Mg2AsBr (space group R-3m, rhombohedral) was studied in HSE06@PBE, where its theoretical smallest direct gap equals 1.553 eV.

Within PBE, Ta3Sn (space group Pm-3m) (remark: doubtful: the cell is unstable against strain in DFT) is found to have an elastic stiffness coefficient c11 of 153.8 GPa, an elastic stiffness coefficient c12 of 193.3 GPa and an elastic stiffness coefficient c44 of 85.21 GPa.

A 2D slab of Sb4Se3S3 was studied in PBE (remark: doubtful), where its EA equals 3.8 eV.

Within LDA, FeAlO3 (space group R32, rhombohedral) (at 4 GPa) is found to have a total magnetic moment per atom of 0.0 Bohr magnetons per atom. When FeAlO3 (orthorhombic, Pna21) at ambient pressure is measured, the saturation moment per atom is 0.08 μB (powder, approximate, spontaneous magnetization per Fe).

Within PBEsol, LuFe2 (space group Fd-3m, cubic) is found to have a ΔEf of -0.2 eV/atom.

Within r2SCAN, In3AlO6 (space group R32, rhombohedral) (R3 configuration, 38% heteroatomic pairs) (remark: doubtful: it includes the strain energy of another functional's geometry) is found to have a ΔEf of -2.2 eV/atom.

Within PBE, a 2D slab of BiSbSeTe2 (strained +4% along both in-plane axes) (remark: doubtful) is found to have an EA of 5.1 eV.

Within optB88-vdW, Pb2HfNbO6 (space group P4/mmm) is found to have an average volume per atom of 14 A^3/atom.

Within PET-OMat-S (machine-learned potential), GePbCSn (space group P-4m2, tetragonal) is found to have a K0 of 58 GPa.

Within PBEsol, Nb2CN (space group R-3m) (+2% biaxial strain in the (10-10) plane) is found to have an average volume per atom of 11 A^3/atom.

cubic ruthenium tetraoxide (at 0.5 GPa) was studied in r2SCAN+rVV10, where its electron band mass equals 2.11 mₑ.

Within PBEsol, Tl2PbO3 (space group Cmcm, orthorhombic) is found to have a ΔEf of -0.7 eV/atom.

Within r2SCAN, a 2D slab of GST-124 (GeSb2Te4) is found to have a valence band maximum below the vacuum level of 5.0 eV.

CoNi4Si10 (space group Immm, orthorhombic) ((001) biaxial strain, ε = -2.4%) was studied in PET-OMat-S (machine-learned potential), where its average volume per atom equals 13 A^3/atom.

Within PBE, YInGa2O6 (space group R3, rhombohedral) ((10-10) biaxial strain, ε = +2%) is found to have a lattice parameter c of 14.53 Å, a volumetric mass density of 5.936 g/cm3, an average nearest-neighbour interatomic distance of 2.063 Å, a shortest Ga–neighbor distance in the first coordination shell of 1.994 Å, a distance from Ga to its farthest first-shell neighbor of 2.192 Å and a strain perpendicular to the (10-10) plane of -1.728 %.

In2HN (space group R3m, rhombohedral) (at the lattice parameters of Li2HN) was studied in PBE+D3(BJ), where its theoretical band gap equals 0.0 eV.

Within LDA, CoAuAl3 (space group P3m1, trigonal) is found to have an a of 4.092 Å, a lattice parameter c of 5.076 Å, a volumetric mass density of 7.600 g/cm3 and an average nearest-neighbour interatomic distance of 2.446 Å.

Ti8N5 (space group P-4m2, tetragonal) ((100) biaxial strain, ε = -0.75%) was studied in PET-MAD-S 1.6 (machine-learned potential), where its strain energy Es equals 1.842 meV per atom and its average in-plane stress (σxx + σyy)/2 (tensile > 0) equals -3.415 GPa.

NbPCl (space group P-6m2) was studied in PBEsol (remark: doubtful: it includes the strain energy of another functional's geometry), where its ΔEf equals -0.6 eV/atom.

HfNb3CN3 (space group Amm2, orthorhombic) was studied in rVV10 (remark: doubtful: it includes the strain energy of another functional's geometry), where its ΔEf equals -1.1 eV/atom.

Within HSE06@PBE, InGa4AlN6 (space group Cm, monoclinic) (uniaxially strained by +2% along [100]) is found to have a theoretical smallest direct gap of 2.807 eV.

Within MS2, zinc(II) sulfide (ZnS) (space group P63/mmc, hexagonal) is found to have a theoretical band gap of 0.7 eV. Measurements on ZnS (phase not stated) find a band gap of 3.8 eV (direct).

4H-Au (space group P63/mmc) was studied in r2SCAN, where its DOS at EF equals 0.276 states/eV per atom.

zinc tin trioxide (ZnSnO3) (space group R32, rhombohedral) was studied in B3LYP, where its theoretical band gap equals 3.2 eV. Experiment gives ZnSnO3 (R-3) a band gap of 3.7 eV (powder, optical absorption).

WVSe2Te2 (space group P-6m2, hexagonal) was studied in LDA, where its total magnetic moment per atom equals 0.1 Bohr magnetons per atom.

LiCaBi (space group F-43m) was studied in PBEsol, where its elastic stiffness coefficient c44 equals 12.11 GPa, its VRH Poisson's ratio equals 0.300, its vL (polycrystal) equals 3.196 km/s, its transverse wave speed cT in a polycrystalline solid equals 1.709 km/s and its Debye temperature derived from elastic moduli equals 181.7 K.

AuBSe2 (space group P3m1) (-4.5% biaxial strain in the (0001) plane, other dimensions held) was studied in PBE+D3(BJ), where its near-Fermi-level density of states (DOS, window half-width ≈ 0.2 eV) equals 0.208 states/eV per atom, its strain energy Es equals 62.62 meV per atom and its average in-plane stress (σxx + σyy)/2 (tensile > 0) equals -13.27 GPa.

FeCo3S8 (space group R-3) (-1% biaxial strain in the (0001) plane) was studied in LDA, where its total magnetic moment per atom equals 0.2 Bohr magnetons per atom.

niobium monophosphide (NbP) (space group I41md, tetragonal) (uniaxially strained by +3% along [001]) was studied in PBEsol, where its lowest zone-centre optic mode frequency (negative when imaginary) equals 179.6 1/cm.

Na2MoO4 (space group Fd-3m) (-1% uniaxial strain along [001]) was studied in r2SCAN (remark: doubtful), where its electron band mass equals 4.92 mₑ.

Within PBE, Sn2GeSi (space group Pmm2, orthorhombic) is found to have a lowest zone-centre optic mode frequency (negative when imaginary) of 55.22 1/cm.

TiBi2S6 (space group Fdd2, orthorhombic) ((001) biaxial strain, ε = -0.75%) was studied in LDA, where its strain energy Es equals 0.371 meV per atom and its average in-plane stress (σxx + σyy)/2 (tensile > 0) equals -0.255 GPa.